First-principles data

1. TiGe7O16 (space group Immm): HSE06 V/N 9 Å³/atom
2. K$_2$CrO$_4$ (space group No. 62), no spin: r²SCAN+U V/N 17 Å³/atom; vs experimental value: K2CrO4 (Pnma): volume = 16.84 Å³/atom (diffraction)
3. InGa$_2$Te$_3$ (space group No. 12): r2SCAN V/N 34 Å³/atom
4. S$_4$N$_2$ (space group No. 102): r²SCAN+rVV10 V/N 19 Å³/atom
5. K$_2$SrAu$_4$ (space group No. 166): optB88-vdW V/N 27 Å³/atom
6. TiGeO$_4$ (space group No. 65): r²SCAN+U+rVV10 V/N 10 Å³/atom
7. NaCuZrSe3 (space group Pnma): r2SCAN V/N 23 Å³/atom
8. YTaB$_4$ (space group No. 55), no spin: r2SCAN V/N 11 Å³/atom
9. CuHg$_2$Te$_3$ (space group No. 44): r²SCAN+rVV10 V/N 31 Å³/atom
10. Li2C2 (space group Immm): r²SCAN+rVV10 V/N 12 Å³/atom; vs experimental value: volume = 11.99 Å³/atom (diffraction)
11. Li$_2$In$_2$SiS$_6$ (space group No. 9): r2SCAN V/N 22 Å³/atom; vs experimental value: volume = 21.87 Å³/atom (296 K, diffraction)
12. Hf$_2$GaSi (space group No. 11): r2SCAN V/N 18 Å³/atom